{"formula": "Hg3S2Se", "sg": "P3m1", "xc": "PW91", "remark": "doubtful: it includes the strain energy of another functional's geometry", "formation enthalpy [eV per atom]": -0.2}
{"formula": "Ge2SbAlTe5", "sg": "P3m1", "case": "P3m1 site ordering, fraction of unlike pairs = 30%", "xc": "HSE", "theoretical band gap [eV]": 0.0}
{"formula": "lead vanadium manganese oxide (Pb3VMnO8)", "sg": "R3m", "xc": "SCAN", "magnetic moment per atom [μB per atom]": 0.2}
{"formula": "Hf3Si3N8", "sg": "R3", "xc": "GGA-PBEsol", "elastic Debye temperature θD [K]": 468.1}
{"formula": "WMo3S6Se2", "sg": "Cm", "xc": "PET-OMAD-S+D3(BJ) (machine-learned potential)", "volume per atom [Å^3/atom]": 17}
{"formula": "wurtzite GaAs", "sg": "P63mc", "measured": "GaAs (phase not stated): band gap = 1.42 eV (approximate, undoped)", "xc": "HSE", "theoretical band gap [eV]": 0.9}
{"formula": "BiSbSe2Te", "case": "isolated sheet", "xc": "GGA-PBEsol", "E_vac − E_VBM [eV]": 5.6}
{"formula": "W2SeO9", "sg": "P4/mmm", "case": "at a pressure of 1.5 GPa", "xc": "PW91", "remark": "doubtful", "mean density of states in a window of roughly ±0.4 eV centred on EF [states/eV per atom]": 0.302}
{"formula": "wurtzite indium monophosphide", "sg": "P6_3mc", "measured": "InP (F-43m): Poisson's ratio = 0.36, Knoop hardness = 4.51 GPa, Debye temperature = 425 K; InP (zincblende, F-43m): longitudinal speed of sound = 5.13 km/s (300 K), transverse speed of sound = 3.1 km/s (300 K)", "xc": "PET-OMat-S (machine-learned potential)", "C44 [GPa]": 26.96, "Poisson's ratio (Hill)": 0.269, "hardness (Vickers, empirical estimate) [GPa]": 4.747, "aggregate compressional wave velocity VP [km s⁻¹]": 4.661, "shear sound speed (polycrystalline) [km s⁻¹]": 2.621, "elastic Debye temperature θD [K]": 291.4}
{"formula": "strontium zirconium titanium oxide (Sr2ZrTiO6)", "sg": "P4/mcc", "xc": "MACE-MPA-0 (machine-learned potential)", "highest phonon frequency at q = 0 for the cell used in the calculation [cm⁻¹]": 826.7, "energy per atom referenced to the I4/m atomic arrangement [meV atom⁻¹]": 12.23}
{"formula": "Mo3Al8", "sg": "C2/m", "xc": "r²SCAN", "volume per atom [Å^3/atom]": 15}
{"formula": "L12 Pd3Fe", "case": "(001) plane strained biaxially by +2.4%", "xc": "PET-OMat-S (machine-learned potential)", "strain energy [meV atom⁻¹]": 8.368, "mean in-plane normal stress in the tension-positive convention [GPa]": 3.614}